BiS2 (C2/m) / r2SCAN+rVV10 / computed smallest direct band-gap energy Eg,dir: 1.54 eV / computed Eg^SOC: 0.90 eV; vs observed: optical gap 1.1 eV (at an unstated temperature, by UV-Vis-NIR spectroscopy)